| crystal | symmetry | system | method | remark | result | experiment |
|---|---|---|---|---|---|---|
| NiW3 | Fm-3m | - | GGA-PBE | - | V/N 15.0 Å3/atom | - |
| CdCuGaO3 | P3m1 | - | DFT-LDA | doubtful: the average over energy may be far from the value at the Fermi level itself, and can even change the other way | electronic DOS in a window of about ±0.2 eV centered on the Fermi energy 0.577 states/eV per atom | - |
| Ruddlesden-Popper Fe2O6Sr3 | - | (110) plane strained biaxially by -2.4% | GGA-PBE | - | lattice parameter a 3.873 Å; c lattice constant 19.73 Å; density 5.283 g/cm3; average nearest-neighbor distance ⟨dNN⟩ 2.085 Å; minimum first-shell distance around O 1.923 Å; distance from O to its farthest first-shell neighbor 1.956 Å | - |
| cubic BaMoO3 | - | - | GGA-PBEsol | - | compression modulus 200 GPa | - |
| NaGa4 | I4/mmm | +0.5% uniaxial strain along [001] | PET-OMat-S (machine-learned potential) | - | V/N 20.8 Å3/atom | unstrained NaGa4 (I4/mmm): volume = 19.96 Å³/atom (diffraction) |
| Co4NbTi | Pmma | (010) plane strained biaxially by +1.6% | GGA-PBE | - | electronic DOS in a window of about ±0.4 eV centered on the Fermi energy 1.490 states/eV per atom; spin polarization around the Fermi energy -10.78 %; max. atomic spin moment ms 0.426 μ_B | - |
| titanium orthosilicate | P2 | -1.5% uniaxial deformation along [001] | GGA-PBEsol | - | lattice parameter a 5.808 Å; lattice constant b 5.350 Å; c lattice constant 9.093 Å; density 2.468 g/cm3; average nearest-neighbor distance ⟨dNN⟩ 1.674 Å; minimum first-shell distance around O 1.625 Å | - |
| CoFeGe2 | P2_1 | constrained to the FeCoSi2 lattice | DFT-LDA | - | net spin moment 0.24 μ_B/atom | - |
| O9Sr3TiZr2 | Cmmm | - | r²SCAN+rVV10 | - | conduction-band effective mass 0.72 mₑ | - |
| ordered Mg0.5Zn0.5O | P4/mmm | +1.5% uniaxial deformation along [110] | HSE06@PBE | - | calculated VBM–CBM gap 3.40 eV | Mg0.5Zn0.5O (alloy): band gap = 4.5 eV (film, metastable solid solution) |
| C54 TiSi2 | Fddd | +1.2% uniaxial strain along [010] | GGA-PBE | doubtful: the average over energy may be far from the value at the Fermi level itself, and can even change the other way | electronic DOS in a window of about ±0.2 eV centered on the Fermi energy 0.377 states/eV per atom | - |
| Hf4Si5W | R-3m | at 12 GPa | PW91 | - | V/N 17.2 Å3/atom | - |